Calculated properties

crystal & symmetry & case & method & remark & result & experiment \\
\hline
FPtSr & R-3m, #166 & - & GGA-PBEsol & - & V/N 20.3 Å³/atom & - \\
Ir5RhSi4 & C2/m, #12 & - & HSE & - & V/N 13.9 Å³/atom & - \\
AgAlS2 & P-4m2 & at 1.5 GPa & r2SCANh & - & V/N 20.7 Å³/atom & AgAlS2 (P3m1) at ambient pressure: volume = 18.14 Å³/atom (diffraction) \\
Cs2F5NbO & I4mm, #107 & - & HSE & - & calculated Eg 6.38 eV & - \\
Heusler Ag2CeIn & - & - & r²SCAN & - & magnetization M 0.26 μB per atom & - \\
AsSSn2 & R-3m, #166 & -3.6% [11-20] uniaxial strain & HISS & - & calculated Eg 0.00 eV & - \\
Bi2CeLi3 & P-3m1, #164 & - & GGA-PBEsol & - & a 4.652 Å; c-axis lattice parameter 7.369 Å; density 6.961 g/cm3; mean nearest-neighbour distance 2.884 Å; distance from cerium to the closest atom in its first coordination shell 3.262 Å; longest Ce–neighbour distance in the first coordination sphere 3.730 Å & a = 4.679, c = 7.478 Å (single crystal, single-crystal X-ray diffraction) \\
ClCs2Cu & Cmcm, #63 & same cell size and shape as Cs2AgCl & GGA-PBEsol & - & frequency of the lowest Γ-point optical mode (negative values denote imaginary frequencies) 16.90 cm^-1 & - \\
CoFe2Ni3 & P2/m, #10 & - & r²SCAN & without LO-TO splitting & top zone-centre optical mode 292 cm^-1 & - \\
Ba6S2Se3Te & C2/m, #12 & - & MACE-MPA-0 (machine-learned potential) & - & E_form -2.00 eV/atom & - \\
AgNNi3 & Pm-3m, #221 & +3% isotropic strain within the (001) plane & DFT-LDA & - & near-Fermi-level density of states (DOS, window half-width ≈ 0.2 eV) 1.037 states/eV per atom; largest local spin magnetic moment μ_spin 0.000 Bohr magnetons; strain energy per atom 21.17 meV atom⁻¹; half-trace of the in-plane stress tensor (compression negative) 10.32 GPa & - \\
tetrataenite (FeNi) & - & - & SevenNet-l3i5 (machine-learned potential) & without LO-TO splitting & top zone-centre optical mode 236 cm^-1 & - \\